{"compound": "NbS2", "space_group": "P-3m1", "system": "sheet, 1 layer", "method": "PBE+D2", "E_vac − E_F [eV]": 5.33}
{"compound": "rock-salt lanthanum monoselenide", "experimental value": "volume = 27.60 Å³/atom (diffraction)", "method": "MACE-MPA-0 (machine-learned potential)", "average volume per atom [A^3/atom]": 28.4}
{"compound": "trigonal TaSi₃C₂Ge₂ (112̄0)", "space_group": "P3m1", "system": "thickness t = 5.1 Å", "method": "GGA-PBEsol", "surface energy σ [J/m^2]": 0.99}
{"compound": "IrCu5Al6", "space_group": "Pmmm", "system": "neutral Cu vacancy (next to 8 Al, 5 Cu and 1 Ir), 24-atom cell, from the pure elements", "method": "r²SCAN", "formation enthalpy [eV]": 0.19}
{"compound": "trigonal HgZnSe₂ (112̄0)", "space_group": "P3m1", "system": "thickness t = 6.2 Å", "method": "PET-OMAD-S (machine-learned potential)", "surface energy σ [J/m^2]": 0.23}
{"compound": "hexagonal Tl (elemental thallium)", "space_group": "P6₃/mmc", "system": "(112̄0)-oriented surface, thickness t = 10.3 Å", "experimental value": "Tl (phase not stated): mean surface energy = 0.562 J/m² (525 to 559 K)", "method": "GGA-PBEsol", "surface energy σ [J/m^2]": 0.43}
{"compound": "orthorhombic Ti₂NiSn (100)", "space_group": "Ama2", "system": "thickness t = 6.8 Å", "method": "GGA-PBE", "remark": "doubtful", "total density of states (TDOS) at E_F [states/eV per atom]": 1.243}
{"compound": "orthorhombic Ga₂AlSbAs₂ (100)", "space_group": "Imm2", "system": "thickness t = 6.2 Å", "method": "PET-OMat-S (machine-learned potential)", "surface energy σ [J/m^2]": 0.57}
{"compound": "HfWCN", "space_group": "P3m1", "system": "neutral N vacancy, 36-atom cell, from the pure elements", "method": "GGA-PBE", "formation enthalpy [eV]": 3.36}
{"compound": "orthorhombic CsO (caesium peroxide)", "space_group": "Immm", "experimental value": "volume = 26.11 Å³/atom (diffraction)", "method": "r²SCAN", "average volume per atom [A^3/atom]": 26.4}
{"compound": "hexagonal TaNb₂N₃", "space_group": "P6̄2m", "system": "V_Ta× defect, supercell size: 36 atoms", "method": "revTPSS", "mean density of states in a window of roughly ±0.4 eV centred on E_F [states/eV per atom]": 0.209}
{"compound": "rhombohedral InGaTe₂ (112̄0)", "space_group": "R3̄m", "system": "thickness t = 6.4 Å", "method": "GGA-PBEsol", "E_vac − E_F [eV]": 4.37}
{"compound": "Ta2O5", "space_group": "Cmmm", "system": "N substituting for O (site 3 of 3), 10% N", "method": "DFT-LDA", "remark": "doubtful", "highest spin magnetic moment among all atomic sites [Bohr magnetons]": 0.233}
{"compound": "zinc-blende aluminum monophosphide", "space_group": "F4̄3m", "method": "PET-MAD-S 1.6 (machine-learned potential)", "average volume per atom [A^3/atom]": 20.5}
{"compound": "monoclinic W₂MoS₆", "space_group": "Cm", "method": "PBE+D3(BJ)", "average volume per atom [A^3/atom]": 17.3}
{"compound": "AlB2-type manganese diboride", "space_group": "P6/mmm", "system": "V_Mn× defect, supercell size: 24 atoms", "method": "GGA-PBEsol", "mean density of states in a window of roughly ±0.4 eV centred on E_F [states/eV per atom]": 0.314, "spin polarization near the Fermi level [%]": 18.51, "total magnetic moment per cell [Bohr magnetons]": 3.725, "highest spin magnetic moment among all atomic sites [Bohr magnetons]": 2.402}